Simulation summary

cubic antiperovskite Ca₃GeO (under an applied pressure of 4 GPa) was studied in DFT-LDA, where its calculated band-gap energy equals 0.00 eV. In the lab, Ca3GeO (Imma) shows an optical gap of 0.8 eV (from a Tauc plot for a direct gap, at room temperature, by diffuse reflectance, on a pressed powder). Within mBEEF, Ca₂Rh₃As (R-3m) ((0001) biaxial strain, ε = -0.5%) is found to have a cell volume per atom of 17.4 Å3/atom. MgSiPSb (I2₁2₁2₁) (lattice fixed to that of MgSiPAs) was studied in r²SCAN, where its calculated band-gap energy equals 0.75 eV. CdHgZnTe₃ (P3m1) was studied in GGA-PBEsol, where its incompressibility equals 44 GPa.